Calculated properties

- VTaS₅ [#107]: r2SCAN meta-GGA volume 31.5 A^3/atom
- BiSbS3 [C2], +1.2% biaxial strain in the (100) plane: CHGNet 0.3.0 (machine-learned potential) (remark: doubtful: it relaxed to a cell whose proportions differ from the given one's by over 8%) volume 26.4 A^3/atom
- RePbS₂Se₂ [#156]: rev-vdW-DF2 volume 22.7 A^3/atom
- GaIn₅N₆ [#156]: DFT-LDA volume 14.4 A^3/atom
- Sn₃Au [#221]: PET-MAD-S 1.6 (machine-learned potential) polycrystalline longitudinal sound velocity 2.735 km s⁻¹, speed of sound (shear waves, polycrystal) 1.014 km s⁻¹, θD^el 119.0 K
- K₃Cl₂Br [#164]: GW (G0W0@PBE) computed band gap 7.00 eV
- elemental ruthenium, +3% (101̄0) biaxial strain: DFT (PBEsol) volume 13.9 A^3/atom; vs expt.: unstrained Ru (P63/mmc): volume 13.55 Å³/atom (diffraction)
- Nb₄CN₃ [#65]: MACE-MPA-0 (machine-learned potential) E_form -0.85 eV per atom
- ordered Si₀.₅Ge₀.₂₅Sn₀.₂₅ [#156], +3% strain applied along the [112̄0] axis: GFN1-xTB (tight binding) volume 25.0 A^3/atom
- Pt₂CoNi [#65], -2% (010) biaxial strain: DFT (PBEsol) volume 12.7 A^3/atom
- ordered Ga₀.₅Al₀.₅N [#166], +2% biaxial strain in (0001), no Poisson relaxation: PET-MAD-S 1.6 (machine-learned potential) strain energy Es 14.74 meV per atom, average in-plane normal stress (+ tensile, − compressive) 12.95 GPa
- Mn2V3O8 [P63mc]: PBE+U volume 11.7 A^3/atom
- SnTiSe₄, sheet, in-plane εxx = εyy = +1.6%: r2SCAN meta-GGA (remark: doubtful) density of electronic states g(E) within roughly 0.2 eV on either side of the Fermi level 0.200 states/eV per atom
- germanium(II) selenide, sheet, in-plane εxx = εyy = +2%: DFT (PBE) lowest optical phonon frequency at Γ (imaginary shown as negative) 71.08 cm⁻¹
- tetragonal BaFe2As2 [I4/mmm]: DFT (PBEsol) volume 19.1 A^3/atom; vs expt.: volume 20.43 Å³/atom (293 K, diffraction)
- W3Zr2Si4 [C2/m]: DFT-LDA density of electronic states g(E) within roughly 0.2 eV on either side of the Fermi level 0.567 states/eV per atom
- TiTa3NbC5 [Imm2], +1.5% uniaxial strain along [001], other dimensions held: WC computed band gap 0.00 eV
- ordered Ba₀.₅Sr₀.₅HfO₃ [#123], +2.4% strain applied along the [110] axis: GLLB-SC (remark: doubtful) orientationally averaged effective hole mass (harmonic average) 1.500 m_e
- FeTi₂ScO₆ [#146]: DFT (PBEsol) mass per unit volume 4.632 g cm⁻³, mean NN distance 1.955 Å, a-axis lattice constant 5.120 Å, unit cell dimension c 13.86 Å, ⟨d⟩ from the Ti site to its 6 NNs 2.004 Å
- HgInAl [F-43m]: DFT (PBE) lowest optical phonon frequency at Γ (imaginary shown as negative) 108.9 cm⁻¹
- Ga3AlSb4 [Cc]: PBE+D3(BJ) volume 29.4 A^3/atom
- epsilon-tantalum(III) nitride [#189], +1% (0001) biaxial strain: PET-OMat-S (machine-learned potential) volume 11.7 A^3/atom; vs expt.: unstrained TaN (P-62m): volume 11.34 Å³/atom (diffraction)
- Ba3Zr2SnO9 [P4/mmm]: DFT (PBEsol) computed band gap 2.72 eV
- LiAsO2 [P3m1], on the lattice of LiSbO2: HSE06@PBE computed minimum direct band gap 2.981 eV
- TaInSr₂N₄ [#12]: DFT (PBEsol) (remark: doubtful: it includes the strain energy of another functional's geometry) E_form -0.74 eV per atom
- Cd3ZnS3Se [Pm]: HSE06 hybrid DFT computed band gap 2.24 eV
- zirconium(IV) bromide [#13], +3% biaxial strain in (001), no Poisson relaxation: rev-vdW-DF2 computed minimum direct band gap 2.823 eV
- ordered Ta₀.₄Nb₀.₆N [#187]: SCAN density of electronic states g(E) within roughly 0.2 eV on either side of the Fermi level 0.057 states/eV per atom
- PtHfS₄ [#10], -0.75% (100) biaxial strain: LAK computed minimum direct band gap 1.321 eV
- L11 CuNi [#166], at a pressure of 4 GPa: rev-vdW-DF2 electronic density of states at the Fermi level N(EF) 0.744 states/eV per atom, average band velocity magnitude at EF 4.022 10⁵ m/s
- honeycomb sodium iridate, +1.2% strain applied along the [010] axis: SevenNet-0 (machine-learned potential) strain energy Es 0.572 meV per atom, σ (uniaxial, tension positive) 1.291 GPa
- B2 W₀.₅Mo₀.₅, at a pressure of 6 GPa: DFT (PBEsol) mass per unit volume 15.24 g cm⁻³, mean NN distance 2.705 Å, closest interatomic contact involving tungsten 2.705 Å